Simulation summary

Measurements on Sr2TiO4 (I4/mmm) find a band gap of 3.52 eV (powder, 295 K, diffuse reflectance) and a density of 4.7 g/cm³. Within HSE06 hybrid DFT, K2NiF4-type Sr2TiO4 is found to have a theoretical least direct gap of 3.76 eV, a theoretical band gap with spin-orbit coupling of 3.57 eV, a density of 5.05 g/cm³ and an energy above competing phases of -11 meV/atom.

Measurements on the (10-10) surface of ZnO (P63mc) find an electron affinity of 4.6 eV ((10-10) face) and an ionisation energy of 7.82 eV ((10-10) face). a ZnO(10-10) slab was studied in r²SCAN+rVV10, where its semilocal electron affinity equals 5.02 eV and its semilocal ionisation energy equals 6.21 eV.